compound & symmetry & case & functional & remark & volume [Å³/atom] & lab value \\
\hline
M'-LuTaO$_4$ & - & -0.75% biaxial strain in the (010) plane & DFT-PBEsol & - & 11.7 & unstrained LuTaO4 (P2/c): volume 11.92 Å³/atom (diffraction) \\
Ti2MnRh2CoAl2 & P-4m2 & - & PET-OMat-S (machine-learned potential) & - & 13.4 & - \\
full-Heusler MnCo$_2$Ge & - & +1% biaxial strain in the (111) plane & DFT-PBEsol & - & 11.5 & - \\
tetragonal TaPt$_2$Al$_2$Ge & I4/mmm & - & DFT-HSE06 & - & 15.2 & - \\
monoclinic CH$_7$N$_7$O$_4$ & Pc & -0.75% biaxial strain in the (001) plane & r2SCAN+D4 & - & 8.9 & unstrained CH7N7O4 (Pc): volume 9.59 Å³/atom (293 K, diffraction) \\
tetragonal V$_2$MoNi & P4/mmm & at 3 GPa & DFT-r2SCAN & - & 12.9 & - \\
rhombohedral WMoN$_2$ & R-3m & - & DFT-PBEsol & - & 9.9 & - \\
monoclinic C$_6$H$_6$ClNO & P2$_1$ & - & r2SCAN+D3(BJ) & - & 10.1 & - \\
hexagonal Ta$_2$Cr$_2$AlC$_3$ & P6$_3$/mmc & -0.5% biaxial strain in the (0001) plane & PET-OMat-S (machine-learned potential) & - & 11.5 & - \\
tetragonal Al$_2$GaP$_2$As & I4mm & - & MS-PBEl & - & 17.1 & - \\
orthorhombic NiCo$_3$Si$_8$ & Cmmm & - & DFT-r2SCAN & - & 12.6 & - \\
FeNiTe & P-3m1 & - & r2SCAN+rVV10 & doubtful & 17.9 & - \\
SrCuSe2 & Cmcm & -2.4% biaxial strain in the (001) plane & DFT-r2SCAN & - & 25.3 & - \\
NaLuTe2 & P3m1 & P3m1 order with 38% unlike pairs & DFT-r2SCAN & - & 30.8 & - \\
tetragonal Y$_2$CoPt$_3$Si$_4$ & P-4m2 & - & DFT-PBEsol & - & 16.3 & - \\
monoclinic Pd$_3$Si$_4$ & C2/m & +1% biaxial strain in the (100) plane & DFT-r2SCAN & - & 15.9 & - \\
La2IrO5 & I4/m & +0.8% biaxial strain in the (100) plane & MACE-MPA-0 (machine-learned potential) & - & 15.4 & - \\
tetragonal K$_4$WO$_5$ & I4 & - & DFT-PBEsol & - & 17.5 & - \\
rhombohedral CoPd & R-3m & at 10 GPa & EAM (force field) & - & 12.6 & - \\
Na4SrTe2F2 & P4/mmm & - & rev-vdW-DF2 & - & 31.8 & - \\
cubic TaMnCoAl & F-43m & +2.4% biaxial strain in the (110) plane & DFT-PBEsol & - & 13.1 & - \\
monoclinic Fe$_2$PdPtTe$_8$ & C2/m & - & DFT-PBEsol & - & 22.9 & - \\
tetragonal Ni$_5$GaP & P4/mmm & +1.6% biaxial strain in the (100) plane & DFT-HSE06 & - & 11.4 & - \\
NaSn2As2 & R-3m & - & DFT-r2SCAN & - & 25.9 & volume 25.55 Å³/atom (diffraction) \\